According to HSE06, monoclinic Zr2TiHfS8 (C2/m) has a theoretical bandgap energy of 0.9 eV.

According to HSE06@PBE, tetragonal WTeO6 (P4cc) (at p = 2.5 GPa) has a theoretical bandgap energy of 2.0 eV.

At the HSE06@PBE level, monoclinic Mg2GeSiN4 (P2_1) shows a theoretical bandgap energy of 4.9 eV.

At the PBEsol level, monoclinic CuAuNb2Sc2 (Cm) (under biaxial strain of -0.75% in the (001) plane) shows a theoretical bandgap energy of 0.0 eV.

According to HSE06@PBE, GaAlN2 (P3m1) (P3m1 order with 33% unlike pairs) has a theoretical bandgap energy of 4.1 eV.

At the r²SCAN level, monoclinic Al8ZrBa (C2/m) ([010] axis strained uniaxially by +1.2%) shows a theoretical bandgap energy of 0.0 eV.

According to PBEsol, wurtzite cadmium oxide (+2% biaxial (0001) strain at constant perpendicular cell length) has a theoretical bandgap energy of 0.0 eV. Experimentally, unstrained CdO (Fm-3m) has an optical gap of 2.3 eV (direct).

At the PBE0 level, 2H-lead iodide (P-3m1) shows a theoretical bandgap energy of 3.5 eV. Experiment gives it a band gap of 2.32 eV (298 K, direct).

According to HSE06@PBE, Al3Ta3N8 (Pm) (+0.75% biaxial strain in the (001) plane) has a theoretical bandgap energy of 3.3 eV.

According to GLLB-SC, rhombohedral calcium cyanamide (R-3m) has a theoretical bandgap energy of 6.6 eV.

According to HSE06, orthorhombic Cd2SSe (Pmc2_1) has a theoretical bandgap energy of 1.9 eV.

According to WC, tetragonal V5B2Si (I4/mcm) (under biaxial strain of -1% in the (001) plane) has a theoretical bandgap energy of 0.0 eV.

According to HSE06@PBE, orthorhombic GaInN2 (Pmn2_1) has a theoretical bandgap energy of 1.3 eV. In the lab, In0.5Ga0.5N (alloy, wurtzite, P63mc) shows a band gap of 1.75 eV (film, 295 K, optical absorption).

According to HSE06@PBE, monoclinic bismuth monobromide (C2/m) (lattice fixed to that of BiI) has a theoretical bandgap energy of 1.0 eV.

At the HSE06@PBE level, a 2D slab of BiSbS3 shows a theoretical bandgap energy of 1.2 eV.

According to PW91, trigonal Co2RhRu (P3m1) (+1.5% biaxial (0001) strain at constant perpendicular cell length) has a theoretical bandgap energy of 0.0 eV.